DFT results

Crystal	Symmetry	Case	Method	Remark	Result	observed
monoclinic NiCu6	C2/m	(001) facet, 22.5 Å thick film	PBEsol	-	surface energy 1.93 J/m²	-
periclase (magnesium oxide)	-	-	r2SCAN	-	volume 9.2 Å³ per atom	volume = 9.34 Å³/atom (diffraction)
D019 Ti3In	-	Nb incorporated on the In sublattice (Nb_In), 1/6 substitution	r2SCAN+SOC	-	substitution energy 1.28 eV	-
orthorhombic IrRh2Co4	Imm2	-	HSE06	doubtful: it includes the strain energy of another functional's geometry	energy of mixing from Ir3Co4 and Rh3Co4 in the Imm2 structure 10.02 meV/atom	-
monoclinic SnGe3Se3Te	Cm	-	PBEsol	-	volume 24.0 Å³ per atom	-
monoclinic ZrTeSe4	C2/m	isolated sheet, 1-layer-thick film	rVV10	-	cleavage energy 0.39 J/m²	-
Al3P2Sb	Imm2	neutral Sb-on-P antisite, 54-atom cell, from the pure elements	AM05	doubtful: it includes the strain energy of another functional's geometry	defect formation energy 1.17 eV	-
rhombohedral RbLi2SbBr6	R-3	(10-10) facet, 7.9 Å thick film	PBEsol	-	computed band gap 1.76 eV	-
monoclinic ordered In2S1.5Se1.5	Pm	isolated sheet, 1-layer-thick film	HSE06+D3(BJ)	-	computed smallest direct gap 1.262 eV; hole mass (harmonic mean over directions) 0.406 m_e	-
rhombohedral SrNi2V2O8	R-3	neutral vacant Ni site (Va_Ni), 52-atom simulation cell, with respect to the elemental phases	r2SCAN	-	defect formation energy 4.05 eV	-
monoclinic TaWSSe3	Cm	-	r2SCAN+D3(BJ)	-	density of states within about 0.4 eV of the Fermi level 0.324 states/eV per atom	-
B2 TiCo	-	In incorporated on the Ti sublattice (In_Ti), 1/16 substitution	r2SCAN	-	density of states within about 0.4 eV of the Fermi level 0.557 states/eV per atom; spin polarisation near the Fermi level 67.83 %; net spin moment of the cell 14.11 μB; largest spin moment on one atom 1.429 μB	-
zinc-blende cadmium sulfide	F-43m	Be incorporated on the Cd sublattice (Be_Cd), 1/16 substitution	HSE06	-	computed widest gap near the Fermi level 2.304 eV; computed gap between filled and empty levels 2.304 eV	undoped CdS (sphalerite, F-43m): band gap = 2.42 eV (298 K)
orthorhombic Pd4Al7Co	Immm	pair in the close arrangement	r2SCAN	doubtful	density of states within about 0.4 eV of the Fermi level 0.400 states/eV per atom; spin polarisation near the Fermi level -6.91 %; net spin moment of the cell 4.021 μB; interaction energy of the pair (negative for attraction) -0.190 eV	-
β-Si3N4	P63/m	Nb substituting for Si, 16.7% Nb	r2SCANh	doubtful: differences from other cells or methods may come from unequal k-meshes, smearings or other settings	largest spin moment on one atom 0.210 μB	-
orthorhombic MoPt5	Cmmm	(010) facet, 11.8 Å thick film	r2SCAN	-	mean distance to the nearest neighbour 2.708 Å; distance between the film's outermost nuclei 9.659 Å; shortest distance between two atoms 2.686 Å	-
tetragonal Ru4Ir4Co	I4/mmm	(110) facet, 11.3 Å thick film	vdW-DF2	-	work function 5.56 eV	-
alpha-lead dioxide	-	Mg incorporated on the Pb sublattice (Mg_Pb), 12.5% Mg doping	r2SCAN	-	net spin moment of the cell 2.031 μB; largest spin moment on one atom 0.435 μB	-
monoclinic Sc6Se2S3	C2/m	Cl incorporated on the S sublattice (Cl_S) (site 2 of 2), 1/9 substitution	LDA	-	density of states within about 0.4 eV of the Fermi level 0.600 states/eV per atom	-
hexagonal Sc4P3Te	P63/mmc	-	MVS	-	density of states within about 0.4 eV of the Fermi level 0.252 states/eV per atom	-
orthorhombic Cu4In2SnBi	Pmm2	-	r2SCAN	-	density of states within about 0.4 eV of the Fermi level 0.304 states/eV per atom; shear modulus (Hill average) 35.37 GPa; Young's modulus (Hill average) 93.14 GPa; energy of mixing from Cu4Sn3Bi and Cu4In3Bi in the Pmm2 structure -18.50 meV/atom; Poisson's ratio (Hill average) 0.317; longitudinal speed of sound in a polycrystal 3.865 km/s	-
Fe3Ni5	R3m	-	r2SCAN	-	volume 11.1 Å³ per atom	-
NiBiSe	-	(001) film, about 9 Å thick, with Sb for the outermost Bi	BEEF-vdW	-	work function 4.74 eV	-
orthorhombic SnTeS4	Pmn21	Bi incorporated on the Te sublattice (Bi_Te), 1/4 substitution	r2SCAN+D3(BJ)	-	substitution energy -0.57 eV	-